DFT results

crystal  symmetry  method  volume [Å3/atom]  expt.
NbCoAu  No. 63  r2SCAN  15.4  -
Cs₂PCl₆  No. 225  r2SCAN+rVV10  28.5  -
Y₃In₅O₁₂  No. 230  r2SCAN  13.7  -
C9H6CoN8O2  C2  r2SCAN+rVV10  10.4  -
Sb₂TeS₂  No. 166  r2SCAN+rVV10  27.0  -
Sr2CaMoO6  C2/m  r2SCAN  13.8  Sr2CaMoO6 (P21/c): volume 13.79 Å³/atom (diffraction)
CuBF₄  No. 14  r2SCAN  11.9  -
MgHgI3  C2/m  r2SCAN+rVV10  37.6  -
NbWIrPt  No. 47  r2SCAN  15.5  -
CsCr₅Se₈  No. 12  r2SCAN  22.4  -
Fe₃IrPt₂  No. 123  r2SCAN  13.7  -
Y₂Ni₅Ge₃  No. 36  r2SCAN  15.3  -
K₂Mg(SO₄)₂·2H₂O  No. 2  r2SCAN  11.4  -
V₁₂NiPt₃  No. 47  r2SCAN  13.5  -
Sr₃Th₂ZrAs₆  No. 12  r2SCAN+rVV10  27.8  -
Rb₂KCu₂Br₇  No. 139  r2SCAN+rVV10  28.8  -